{"compound": "NaH4O2I", "space_group": "P-1", "system": "Te substituting for I, 1 in 6", "method": "DD-RSH-CAM", "remark": "doubtful", "calculated largest spacing between adjacent energy levels near the Fermi level [eV]": 3.510}
{"compound": "monoclinic SnCoNa2O4", "space_group": "P2/m, No. 10", "method": "r2SCAN+rVV10", "calculated largest spacing between adjacent energy levels near the Fermi level [eV]": 1.162, "calculated HOMO-LUMO energy gap ΔEHL [eV]": 1.162}
{"compound": "theta-alumina", "space_group": "C2/m, No. 12", "system": "P substituting for O (site 1 of 3), sublattice concentration 1/36", "method": "HSE06 hybrid DFT", "calculated largest spacing between adjacent energy levels near the Fermi level [eV]": 2.904, "calculated HOMO-LUMO energy gap ΔEHL [eV]": 1.588, "total spin moment per cell [μB]": 1, "largest on-site spin moment [μB]": 0.383, "experimental value": "undoped Al2O3 (θ, C2/m): band gap 7.4 eV"}
{"compound": "trigonal SnSSe", "space_group": "P3m1, No. 156", "method": "GW (G₀W₀@PBE)", "calculated largest spacing between adjacent energy levels near the Fermi level [eV]": 1.069, "calculated HOMO-LUMO energy gap ΔEHL [eV]": 1.069, "experimental value": "SnSSe (alloy, P-3m1): band gap 1.59 eV (nanostructure, diffuse reflectance)"}
{"compound": "tetragonal strontium hydride fluoride (SrHF)", "space_group": "P4/nmm, No. 129", "method": "HSE06 hybrid DFT", "calculated largest spacing between adjacent energy levels near the Fermi level [eV]": 4.000, "calculated HOMO-LUMO energy gap ΔEHL [eV]": 4.000}
{"compound": "tetragonal Zn6S2Se3Te", "space_group": "P-4m2, No. 115", "method": "HISS", "calculated largest spacing between adjacent energy levels near the Fermi level [eV]": 2.518, "calculated HOMO-LUMO energy gap ΔEHL [eV]": 2.518}
{"compound": "LiNbO3-type ZnSnO3", "space_group": "R3c", "system": "Te substituting for Zn, 1 in 8", "method": "r2SCAN meta-GGA", "calculated largest spacing between adjacent energy levels near the Fermi level [eV]": 1.369, "calculated HOMO-LUMO energy gap ΔEHL [eV]": 0.000, "experimental value": "undoped ZnSnO3 (R3c): band gap 3.4 eV"}
{"compound": "orthorhombic Ag2GeS3", "space_group": "Cmc21, No. 36", "method": "DFT (PBEsol)", "calculated largest spacing between adjacent energy levels near the Fermi level [eV]": 0.392, "calculated HOMO-LUMO energy gap ΔEHL [eV]": 0.392, "experimental value": "band gap 1.98 eV (optical absorption edge)"}
{"compound": "triclinic GaSH", "space_group": "P1, No. 1", "method": "SOGGA11-X", "calculated largest spacing between adjacent energy levels near the Fermi level [eV]": 4.973, "calculated HOMO-LUMO energy gap ΔEHL [eV]": 4.973}
{"compound": "monoclinic MgLiCl2Br", "space_group": "P21/m, No. 11", "method": "r2SCAN meta-GGA", "calculated largest spacing between adjacent energy levels near the Fermi level [eV]": 5.792, "calculated HOMO-LUMO energy gap ΔEHL [eV]": 5.792}
{"compound": "trigonal Ca2AsI", "space_group": "P3m1, No. 156", "system": "Sn substituting for As, doped with 25% tin", "method": "r2SCAN meta-GGA", "calculated largest spacing between adjacent energy levels near the Fermi level [eV]": 0.931, "calculated HOMO-LUMO energy gap ΔEHL [eV]": 0.000}
{"compound": "Ga3BNP3", "space_group": "Amm2", "method": "HSE06 hybrid DFT", "calculated largest spacing between adjacent energy levels near the Fermi level [eV]": 0.529, "calculated HOMO-LUMO energy gap ΔEHL [eV]": 0.529}
{"compound": "orthorhombic TiGeO4", "space_group": "Cmmm, No. 65", "system": "neutral H interstitial defect, simulation box of 24 atoms", "method": "HSE06 hybrid DFT", "remark": "doubtful: a hybrid seldom loses a moment, so this one has probably kept a false state from its start", "calculated largest spacing between adjacent energy levels near the Fermi level [eV]": 2.843, "calculated HOMO-LUMO energy gap ΔEHL [eV]": 0.000, "total spin moment per cell [μB]": 0.000, "largest on-site spin moment [μB]": 0.000}
{"compound": "orthorhombic BiCuSF2", "space_group": "Cmcm, No. 63", "method": "HSE06 hybrid DFT", "calculated largest spacing between adjacent energy levels near the Fermi level [eV]": 2.822, "calculated HOMO-LUMO energy gap ΔEHL [eV]": 2.822}
{"compound": "monoclinic SrGe2O5", "space_group": "C2/c, No. 15", "system": "Ga substituting for Ge (6-fold site), sublattice concentration 1/8", "method": "r2SCAN meta-GGA", "calculated largest spacing between adjacent energy levels near the Fermi level [eV]": 3.108, "calculated HOMO-LUMO energy gap ΔEHL [eV]": 0.000}
{"compound": "monoclinic AlGaSc2N4", "space_group": "Cm, No. 8", "system": "B substituting for Al, sublattice concentration 1/4", "method": "HSE06 hybrid DFT", "calculated largest spacing between adjacent energy levels near the Fermi level [eV]": 3.272, "calculated HOMO-LUMO energy gap ΔEHL [eV]": 3.272}
{"compound": "Ag4HgGe2S7", "space_group": "Cc", "method": "optB88-vdW", "calculated largest spacing between adjacent energy levels near the Fermi level [eV]": 0.499, "calculated HOMO-LUMO energy gap ΔEHL [eV]": 0.499}
{"compound": "trigonal Zn3CdSe2Te2", "space_group": "P3m1, No. 156", "system": "Sb substituting for Te (next to 3 Cd and 1 Zn), doped with 12.5% antimony", "method": "HSE06 hybrid DFT", "calculated largest spacing between adjacent energy levels near the Fermi level [eV]": 0.246, "calculated HOMO-LUMO energy gap ΔEHL [eV]": 0.000}
{"compound": "ZnGeO3", "space_group": "Pnma", "method": "DD-RSH-CAM", "calculated largest spacing between adjacent energy levels near the Fermi level [eV]": 5.486, "calculated HOMO-LUMO energy gap ΔEHL [eV]": 5.486}
{"compound": "Ga5AlSb6", "space_group": "Pmm2", "system": "Pb substituting for Al, 1 in 4", "method": "HSE06 hybrid DFT", "calculated largest spacing between adjacent energy levels near the Fermi level [eV]": 0.596, "calculated HOMO-LUMO energy gap ΔEHL [eV]": 0.000}
{"compound": "orthorhombic Al3GaPAs3", "space_group": "Pmm2, No. 25", "system": "neutral P-on-Ga antisite defect, simulation box of 32 atoms", "method": "HSE06 hybrid DFT", "calculated largest spacing between adjacent energy levels near the Fermi level [eV]": 0.682, "calculated HOMO-LUMO energy gap ΔEHL [eV]": 0.587}
{"compound": "trigonal Al3InAs3Sb", "space_group": "P3m1, No. 156", "system": "neutral Sb-on-As antisite defect (next to 4 Al), simulation box of 32 atoms", "method": "HSE03", "calculated largest spacing between adjacent energy levels near the Fermi level [eV]": 1.007, "calculated HOMO-LUMO energy gap ΔEHL [eV]": 1.007}
{"compound": "BN", "space_group": "F-43m", "system": "Ga substituting for B, 1 in 27", "method": "r2SCAN0", "calculated largest spacing between adjacent energy levels near the Fermi level [eV]": 6.691, "calculated HOMO-LUMO energy gap ΔEHL [eV]": 6.691, "experimental value": "undoped BN (zincblende, F-43m): band gap 6.4 eV (300 K, indirect)"}
{"compound": "M-type gadolinium tantalate", "system": "K substituting for Ta, sublattice concentration 1/8", "method": "HSE06 hybrid DFT", "calculated largest spacing between adjacent energy levels near the Fermi level [eV]": 3.331, "calculated HOMO-LUMO energy gap ΔEHL [eV]": 2.126, "total spin moment per cell [μB]": 52, "largest on-site spin moment [μB]": 6.848}